Computed values

Task: estimate the PET-MAD-S 1.6 (machine-learned potential) result for SnGe<sub>5</sub> (C2/m) ((001) plane strained biaxially by -1%).
Answer: volume per atom 25 Å^3/atom

Task: estimate the rev-vdW-DF2 result for ordered MoS<sub>0.25</sub>Se<sub>0.25</sub>Te<sub>1.5</sub> (P3m1) (ε_[11-20] = +0.75%, uniaxial).
Answer: total energy per atom referenced to zero strain 0.471 meV/atom and σ (uniaxial, tension positive) 0.892 GPa

Task: estimate the PET-OMAD-S (machine-learned potential) result for Ta2NbBiO10 (Pm).
Answer: volume per atom 14 Å^3/atom

Task: estimate the r2SCAN result for ordered InP<sub>0.75</sub>As<sub>0.25</sub> (Cm) ((001) plane strained biaxially by +1%).
Answer: volume per atom 27 Å^3/atom

Q: What does PBE give for ordered KTa<sub>0.5</sub>Nb<sub>0.5</sub>O<sub>3</sub> (P4mm) (remark: doubtful)?
A: The directionally averaged hole effective mass (harmonic mean) is 1.536 m₀.

Task: estimate the RPBE result for RhPt (R-3m) (sheared by +1.12% between the [0001] and [11-20] axes).
Answer: DOS within ~0.2 eV of E<sub>F</sub> 1.871 states/eV per atom, mean Fermi velocity ⟨v<sub>F</sub>⟩ 3.932 10⁵ m/s, total energy per atom referenced to zero strain 0.626 meV/atom and shear stress component 1.133 GPa

Task: estimate the PBE result for FeNiB<sub>2</sub> (I-4m2) ((100) plane strained biaxially by +1.2%).
Answer: cell parameter along the c axis 14.90 Å, ρ<sub>calc</sub> 6.956 g/cm3, mean NN distance 1.969 Å, smallest first-neighbour distance of boron 1.796 Å, longest B–X distance (X = first-shell neighbor) 1.821 Å and ε<sub>zz</sub> (z normal to the (100) plane) -1.220 %

Task: estimate the AM05 result for ordered In<sub>0.8</sub>Al<sub>0.2</sub>P (Imm2).
Answer: electron effective mass m* 0.08 m₀

Task: estimate the PBE result for HfZrVRe3 (P63mc) (+3% biaxial strain in the (0001) plane, other dimensions held).
Answer: DOS within ~0.4 eV of E<sub>F</sub> 0.808 states/eV per atom, total energy per atom referenced to zero strain 50.09 meV/atom and half-trace of the in-plane stress tensor (compression negative) 14.64 GPa

Task: estimate the PET-MAD-S 1.6 (machine-learned potential) result for CuRu<sub>2</sub>P<sub>2</sub>I<sub>2</sub> (F-43m) (ε_[111] = +0.5%, uniaxial).
Answer: total energy per atom referenced to zero strain 0.153 meV/atom and σ (uniaxial, tension positive) 0.542 GPa

Task: estimate the r2SCAN result for MoCrSi<sub>2</sub> (P2<sub>1</sub>) ((001) plane strained biaxially by -1.6%).
Answer: DOS within ~0.2 eV of E<sub>F</sub> 0.504 states/eV per atom and spin polarization ratio near the Fermi energy 21.05 %

Q: What does PBE give for MnFeAs (P-62m) ((10-10) plane strained biaxially by -3%)?
A: The volume per atom is 13 Å^3/atom.
Measurements on unstrained MnFeAs (P-62m) find a volume of 13.38 Å³/atom (diffraction).

Q: What does TPSS give for CdSnSTe (R3m)?
A: The directionally averaged hole effective mass (harmonic mean) is 0.479 m₀.

Q: What does r2SCAN give for Ag<sub>2</sub>PdO<sub>2</sub> (Immm)?
A: The calculated bandgap energy is 0.2 eV.

Task: estimate the r2SCAN result for W.
Answer: bulk modulus 331 GPa
In experiments on it, the bulk modulus is 310 GPa (soft).

Task: estimate the PBEsol result for MgCd<sub>2</sub>Te<sub>3</sub> (P3m1) (at the lattice parameters of MgZn<sub>2</sub>Te<sub>3</sub>).
Answer: mean NN distance 2.677 Å and Cd-site bond length averaged over the 4 nearest neighbours 2.694 Å

Task: estimate the HSE06 result for ZnTe.
Answer: calculated bandgap energy 2.3 eV
In the lab, it shows a band gap of 2.25 eV (sphalerite, at Γ).

Task: estimate the MACE-MPA-0 (machine-learned potential) result for marcasite-type OsP<sub>2</sub> (Pnnm) (ε = +2% along [100], all other strain components zero).
Answer: total energy per atom referenced to zero strain 7.215 meV/atom and σ (uniaxial, tension positive) 7.670 GPa

Q: What does PBE give for Ni2InSb (Pmn21) (-1% uniaxial strain along [100])?
A: The longest Sb–X distance (X = first-shell neighbor) is 2.625 Å and the average lateral strain is 0.501 %.

Task: estimate the GW (G₀W₀@PBE) result for Sb2SSeTe (R3m, no. 160) (+1.5% (0001) biaxial strain).
Answer: calculated lowest direct band-gap energy E<sub>dir</sub> 0.547 eV

Q: What does PBEsol give for W3Mo2 (C2/m)?
A: The DOS within ~0.2 eV of E<sub>F</sub> is 0.519 states/eV per atom.

Task: estimate the rev-vdW-DF2 result for CdSn2CuO4 (P4mm) (at 3 GPa).
Answer: volume per atom 15 Å^3/atom

Q: What does PBEsol give for ordered PbS<sub>0.25</sub>Se<sub>0.25</sub>Te<sub>0.5</sub> (C2/m)?
A: The calculated lowest direct band-gap energy E<sub>dir</sub> is 0.434 eV.

Task: estimate the LDA result for In3GaAlAs5 (R3m).
Answer: volume per atom 26 Å^3/atom